Simulation summary

| crystal | symmetry | functional | remark | volume per atom [Å^3/atom] | expt. |
|---|---|---|---|---|---|
| Ti8V4PdAu3 | Cm | PET-OMAD-S (machine-learned potential) | - | 15 | - |
| ordered BaCu2Te1.25Se0.75 | Pm | GGA-PBEsol | - | 23 | - |
| ZrTi2HfO | P4/mmm | GGA-PBEsol | - | 16 | - |
| AlAgZr | P63/mmc | EAM (force field) | doubtful: it relaxed to a cell whose proportions differ from the given one's by over 8% | 20 | - |
| Y4CTe2 | C2/m | GGA-PBEsol | - | 24 | - |
| AuNb2 | Fmmm | r²SCAN | - | 18 | - |
| Au2N4TeSe | P1 | HSE06+D3(BJ) | - | 24 | - |
| Ca2SnSb2 | C2/m | PET-MAD-S 1.6 (machine-learned potential) | - | 29 | - |
| Co5Cr3 | Cmmm | PET-OMat-S (machine-learned potential) | - | 11 | - |
| VNiPtSi3 | I212121 | GGA-PBEsol | - | 15 | - |
| ordered CdSiSb1.5As0.5 | C2 | HSE | - | 29 | - |
| ordered SrYAuSe1.5S1.5 | Pm | GGA-PBEsol | - | 24 | - |
| CZGS (Cu2ZnGeS4) | Fmm2 | MACE-MPA-0 (machine-learned potential) | - | 19 | - |
| Pb2Ru | P4/mmm | GAM | - | 26 | - |
| K2NaCuF6 | Fm-3m | GGA-PBEsol | not the ground state | 14 | - |
| CaSrSi | P-62m | PET-MAD-S 1.6 (machine-learned potential) | - | 30 | CaSrSi (Pnma): volume 30.63 Å³/atom (diffraction) |
| Zn3Ca2Ge | Pmc21 | PET-OMat-S (machine-learned potential) | - | 21 | - |
| ordered Hf0.7Zr0.3 | Immm | GGA-PBEsol | - | 22 | - |
| Rh2SmSi2 | Fmmm | r²SCAN | - | 17 | - |
| W8Sn | I4/mmm | PET-OMAD-S (machine-learned potential) | - | 16 | - |
| Pd2PtAl | P4/mmm | WC | - | 14 | - |
| Y4Zr3O12 | P-1 | GGA-PBEsol | - | 13 | - |
| YSbS3 | P21/m | HSE | - | 23 | - |
| ordered SrIn0.5Ga1.5O4 | R-3m | MACE-MPA-0 (machine-learned potential) | - | 14 | - |